## LiBiOSe (space group P4/nmm), -2.25% biaxial strain in the (001) plane
M06 results
calculated energy band gap: 3.19 eV

## Al2BP2As (space group No. 119), -1% uniaxial strain along [100]
r2SCAN+D3(BJ) results
calculated energy band gap: 0.94 eV

## TaMn4Pt (space group F-43m)
PBEsol+DMFT results
calculated energy band gap: 0.00 eV

## β-Si3N4, -2.25% uniaxial strain along [11-20]
GFN1-xTB (tight binding) results
calculated energy band gap: 5.00 eV
lab value: unstrained Si3N4 (amorphous): band gap 5.0 eV (stoichiometric)

## MgAg2GeS4 (space group No. 121)
HSE06 results
calculated energy band gap: 2.00 eV

## indium bismuth sulfide (InBiS) (space group No. 12)
GW (G0W0 from PBEsol) results
calculated energy band gap: 0.97 eV

## Sr2PI (space group No. 164), on the lattice of Ba2PI
HSE06 results
calculated energy band gap: 2.12 eV

## Nb2AsP (space group No. 7), +5.4% shear strain between [100] and [010]
HSE06 results
calculated energy band gap: 0.00 eV

## Ga3PAsN (space group Imm2)
HSE06 results
calculated energy band gap: 0.64 eV

## LaOI (space group No. 129)
PBEsol+D3 results
calculated energy band gap: 3.14 eV
lab value: optical gap 4.82 eV (powder, diffuse reflectance edge)

## zirconium copper silicide (ZrCuSi2) (space group No. 129), on the lattice of ZrCuGe2
HSE06 results
calculated energy band gap: 0.00 eV

## iridium silicide (IrSi2) (space group No. 225)
HSE06 results
calculated energy band gap: 0.00 eV